Calculated properties

With r2SCAN, we obtain for Ge<sub>64</sub>Ti (P-43m) a crystallographic density D<sub>x</sub> of 5.27 g/cm3, a decomposition energy (negative if stable) of 51 meV/atom, a cohesive energy of the solid of 3.86 eV/atom and a DOS at E<sub>F</sub> of 0.10 per eV per atom.

With r2SCAN, we obtain for As<sub>25</sub>Ga<sub>27</sub>N<sub>2</sub> (P1) an average volume per atom of 22 Å3/atom.

With an optimally tuned hybrid (PBE-based), we obtain for mullite-type Al<sub>4</sub>Bi<sub>2</sub>O<sub>9</sub> an optimally tuned short-range exact-exchange fraction of 33.2 % and a ⟨r²⟩ − ⟨r⟩² of the Wannier function used for tuning of 1.14 Å².

Calculations on CoHoSi (Pnma) with revTPSS yield an E<sub>f</sub> of -0.8 eV/atom.

Calculations on Ba<sub>3</sub>NiO<sub>4</sub> (R-3c) with HSE06 (remark: the magnetic order is undecided) yield a net magnetic moment μ of 0.0 μB/atom.

With RPBE, we obtain for orthorhombic BFe<sub>3</sub> (011) (Pnma) an oxygen adsorption energy calculated with the RPBE functional of -0.57 eV, a carbon adsorption energy calculated with the RPBE functional of 1.47 eV and a difference in energy of adsorption (C minus O) at the GGA-RPBE level of 2.037 eV.

Calculations on Ho<sub>2</sub>InNi (Cmcm) with r2SCAN yield an average volume per atom of 23 Å3/atom.

Calculations on Al<sub>7</sub>Ca<sub>3</sub>Cu<sub>2</sub> (01-15) (R-3m) with r2SCAN yield a specific surface energy of 1.1 J m⁻².

With LDA, we obtain for D8m Si<sub>3</sub>W<sub>5</sub> (100) a work function φ of 4.6 eV.

Calculations on Bi<sub>2</sub>Se<sub>5</sub>Sr<sub>2</sub> (Pnma) with r²SCAN+rVV10 yield an average volume per atom of 29 Å3/atom.

Calculations on the (100) surface of Mg2ZnSe2S (Cmc21) with r²SCAN+rVV10 yield a specific surface energy of 0.6 J m⁻².

Calculations on perovskite DyO<sub>3</sub>V with r2SCAN (remark: 4f moments left out; the magnetic order is undecided) yield a maximum local magnetic moment of 1.50 μ_B, a spontaneous magnetization of 0.42 T and an energy of the lowest non-ferromagnetic order relative to the ferromagnetic state of 1 meV per magnetic atom. In experiments on DyO3V (Pnma), the ordered moment is 7.8 μB (single crystal, for Dy, 6 K, single-crystal neutron diffraction).

With HSE06, we obtain for Hg<sub>3</sub>O<sub>9</sub>W<sub>2</sub> (P2<sub>1</sub>/m) a calculated E<sub>g</sub>^dir of 3.52 eV, a crystallographic density D<sub>x</sub> of 6.29 g/cm3 and a decomposition energy (negative if stable) of 40 meV/atom.

Calculations on Co<sub>3</sub>La<sub>4</sub>O<sub>9</sub> (Pnma) with r²SCAN+U yield an E<sub>f</sub> of -2.8 eV/atom.

Calculations on the P interstitial (P<sub>i</sub>) in AgC<sub>2</sub>N<sub>3</sub> (P3<sub>1</sub>21) with the study of a defect (r²SCAN+rVV10, against HSE06's band edges) yield an E<sub>f</sub>(defect) at E<sub>F</sub> = (E<sub>V</sub> + E<sub>C</sub>)/2 for the most favorable chemical potentials of 3.35 eV and a formation energy of the interstitial with the Fermi level at midgap, referenced to the pure element of 2.11 eV.

With r2SCAN, we obtain for NiAs-type MnSb (P63/mmc) a crystallographic density D<sub>x</sub> of 6.79 g/cm3, a decomposition energy (negative if stable) of -22 meV/atom, a cohesive energy of the solid of 3.12 eV/atom and a DOS at E<sub>F</sub> of 0.41 per eV per atom. Experimentally, it has a density of 6.9 g/cm³ (hexagonal, 298 K).

Calculations on Cu<sub>3</sub>GaNb<sub>2</sub> (10-10) (P6<sub>3</sub>/mmc) with r2SCAN yield a work function φ of 3.9 eV.

Calculations on Mg2RhAg (P4/mmm) with r²SCAN+rVV10 yield a calculated band gap of 0.0 eV.

Calculations on PSSe<sub>2</sub>Tl (Immm) with HSE06 yield a calculated band gap of 2.1 eV.

With the study of a defect in HSE06 (with r²SCAN+rVV10's lattice and size correction), we obtain for a Te monovacancy (V<sub>Te</sub>) in Bi<sub>3</sub>SbTe<sub>6</sub> (P2<sub>1</sub>/m) a depth of the deepest Te vacancy level from the nearest band edge (HSE06) of 0.26 eV and an E<sub>C</sub> − E<sub>D</sub> (HSE06) of 0.26 eV.

With r2SCAN, we obtain for AuCaIn (Pnma) a bulk modulus K of 65 GPa.

With r2SCAN, we obtain for HoRhSb (Pnma) a crystallographic density D<sub>x</sub> of 10.34 g/cm3, a decomposition energy (negative if stable) of -55 meV/atom and a DOS at E<sub>F</sub> of 0.44 per eV per atom.

Calculations on the (102) surface of AgMg2GaTe4 (I-4) with r2SCAN yield a specific surface energy of 0.3 J m⁻².

With r²SCAN+rVV10, we obtain for O<sub>3</sub>PdSe (C2/m) a rigidity modulus of 19 GPa and a Young's modulus E of 48 GPa.

Calculations on Al<sub>24</sub>Ca<sub>16</sub>Cr<sub>3</sub>O<sub>64</sub>Te (I-4) with r2SCAN yield a crystallographic density D<sub>x</sub> of 2.69 g/cm3, a decomposition energy (negative if stable) of 37 meV/atom and a cohesive energy of the solid of 6.00 eV/atom.

Calculations on Ca<sub>3</sub>Li<sub>2</sub>P<sub>4</sub>Zn<sub>2</sub> (P-3m1) with HSE06 yield a calculated band gap of 1.5 eV.

Calculations on GeSi<sub>2</sub>V<sub>5</sub> (I4/mcm) with PBEsol yield a mean formation energy of a set of vacancies of 1.90 eV.

Calculations on ErTl<sub>7</sub> (001) (P4/mmm) with r²SCAN+rVV10 yield a work function φ of 3.6 eV.

Calculations on K<sub>2</sub>O<sub>3</sub>Zr (Pnma) with r2SCAN yield an average volume per atom of 18 Å3/atom. In experiments on it, the volume is 18.20 Å³/atom (diffraction).

Calculations on YAl2Ge2 (P-3m1) with r2SCAN yield an average volume per atom of 21 Å3/atom. Experiment gives it a volume of 20.52 Å³/atom (diffraction).

Calculations on O<sub>10</sub>Sc<sub>2</sub>Se<sub>2</sub>Te (P2<sub>1</sub>/c) with r²SCAN+rVV10 yield an E<sub>f</sub> of -1.9 eV/atom.

With r2SCAN, we obtain for AlAs<sub>2</sub>K<sub>2</sub>Na (Ibam) a bulk modulus K of 25 GPa.